Simulation summary

DFT (r2SCAN) run on Cu6SeS5 in P3m1, No. 156, under 1.5 GPa finished: V/N = 16.9 Å^3/atom
MACE-MPA-0 (machine-learned potential) run on HfVO4 in P-4m2, No. 115 finished: V/N = 10.5 Å^3/atom
PET-MAD-S 1.6 (machine-learned potential) run on Sn2Ge5Si in P3m1 finished: V/N = 25.6 Å^3/atom
SevenNet-0 (machine-learned potential) run on Ag2In3 in C2/m, No. 12 finished: V/N = 22.8 Å^3/atom
RPBE run on ordered Na1.5Li1.5Sb in P3m1, No. 156 finished: V/N = 26.2 Å^3/atom
DFT (PBE) run on MgAg2SnS4 in I-4, No. 82 finished: V/N = 24.4 Å^3/atom
MACE-MPA-0 (machine-learned potential) run on InGaSbAs in Cm, No. 8 finished: V/N = 29.7 Å^3/atom
PET-OMAD-S (machine-learned potential) run on Pb2HfSnO6 in P4/mmm, No. 123, under 15 GPa finished: V/N = 12.7 Å^3/atom
DFT (PBEsol) run on ordered Zr0.25Ti0.75Si in P2_1/m, No. 11, ε_[010] = +1.5%, uniaxial finished: V/N = 15.3 Å^3/atom
SevenNet-l3i5+D3(BJ) (machine-learned potential) run on rutile tin dioxide, ε_[001] = +1%, uniaxial finished: V/N = 12.4 Å^3/atom; vs experiment: unstrained SnO2 (P42/mnm): volume = 11.92 Å³/atom (diffraction)
DFT (LDA) run on baddeleyite-type TiO2 in P21/c finished: V/N = 9.3 Å^3/atom; vs experiment: volume = 8.68 Å³/atom (diffraction)
DFT (PBEsol) run on high quartz (silica), biaxially strained by -1.2% in the (10-10) plane finished: V/N = 13.9 Å^3/atom; vs experiment: unstrained SiO2 (P6222): volume = 13.23 Å³/atom (diffraction)
DFT (LDA) run on Cd3SiGe2N6 in C2/m finished: V/N = 10.4 Å^3/atom
PBE+D3(BJ) run on Bi2Te2ClI in P3m1, No. 156 finished: V/N = 34.8 Å^3/atom
PET-OMat-S (machine-learned potential) run on Ta3VO10 in Pm, at 12 GPa finished: V/N = 12.4 Å^3/atom
PET-MAD-S 1.6+D3(BJ) (machine-learned potential) run on Y6ScAlN8 in C2/m, No. 12, biaxially strained by -0.5% in the (001) plane finished: V/N = 13.3 Å^3/atom
SevenNet-0 (machine-learned potential) run on PdInAl in F-43m, No. 216 finished: V/N = 20.0 Å^3/atom
PBEsol+U run on CaPbTi2O6 in P4/mmm, No. 123 finished: V/N = 12.0 Å^3/atom
rVV10 run on WRe3S2Se6 in P3m1 finished: V/N = 20.3 Å^3/atom
PET-OMat-S (machine-learned potential) run on Na2CuF4 in P2_1/c, No. 14, biaxially strained by -0.75% in the (100) plane finished: V/N = 12.7 Å^3/atom; vs experiment: unstrained Na2CuF4 (P21/c): volume = 12.26 Å³/atom (diffraction)
rev-vdW-DF2 run on ReAsF in P-6m2 finished: V/N = 14.9 Å^3/atom
PET-MAD-S 1.6+D3(BJ) (machine-learned potential) run on TiSn2S4Se2 in P3m1, No. 156 finished: V/N = 22.6 Å^3/atom
PBE+D3(BJ) run on HfSeTe in C2/m, -1.5% uniaxial strain along [010] finished: V/N = 26.5 Å^3/atom
DFT (PBEsol) run on Ca3BN2Br3 in R32, No. 155, biaxially strained by +3% in the (0001) plane finished: V/N = 25.0 Å^3/atom